Computed values

* Mg2Cd2SSeTe2 (space group Pmm2), biaxially strained by -0.5% in the (001) plane: PBE theoretical smallest direct gap 1.115 eV
* ScInYN$_3$ (space group P-3m1, #164): LAK theoretical smallest direct gap 1.573 eV
* Ge$_2$HfTiO$_6$ (space group P4/mmm, #123): HSE06 theoretical smallest direct gap 2.775 eV
* tetragonal perovskite barium titanium oxide, ε_[001] = +1.6%, uniaxial: HSE06 theoretical smallest direct gap 3.877 eV; vs lab value: unstrained BaTiO3 (P4mm): smallest direct gap 3.05 eV (298 K, optical absorption)
* CuAlAsCl (space group R3m, #160), +2.4% biaxial (0001) strain at constant perpendicular cell length: r2SCAN theoretical smallest direct gap 1.566 eV
* table salt (NaCl) (space group P6$_3$mc, #186), lattice fixed to that of AgCl: HSE06@PBE theoretical smallest direct gap 6.593 eV; vs lab value: unstrained NaCl (Fm-3m): band gap 8.5 eV
* SrPbZr2O6 (space group Pmm2), +1.6% biaxial strain in the (010) plane: GW (G₀W₀@PBEsol) theoretical smallest direct gap 4.530 eV
* In3B5N8 (space group Pmm2): HSE06@PBE theoretical smallest direct gap 1.531 eV
* HgZnS$_2$ (space group P6$_3$mc, #186): r2SCAN+SOC theoretical smallest direct gap 0.823 eV
* wurtzite indium(III) antimonide, ε_[1-100] = +1.6%, uniaxial: mBJ (remark: doubtful: the gap is so narrow that the bands may be crossed or inverted) theoretical smallest direct gap 0.017 eV; vs lab value: unstrained InSb (ZnS type, F-43m): band gap 0.17 eV (298 K)
* SiWO$_5$ (space group I4mm, #107), under 6 GPa pressure: PBE theoretical smallest direct gap 1.810 eV
* BePdF6 (space group R-3), -3.6% biaxial strain in the (0001) plane: r2SCAN theoretical smallest direct gap 1.939 eV
* Pb$_2$HfZrO$_6$ (space group P4mm, #99), +1% equibiaxial strain in (100): PBE theoretical smallest direct gap 2.644 eV
* Li$_2$NbSbO$_6$ (space group R3, #146), lattice fixed to that of Li$_2$NbBiO$_6$: WC theoretical smallest direct gap 2.744 eV
* CuInPI (space group I2$_1$2$_1$2$_1$, #24), -3% equibiaxial strain in (100): PBEsol (remark: doubtful: the gap is so narrow that the bands may be crossed or inverted) theoretical smallest direct gap 0.362 eV
* SnGeSe$_2$ (space group Pmc2$_1$, #26), ε_[100] = -3%, uniaxial: HSE06@PBE theoretical smallest direct gap 1.594 eV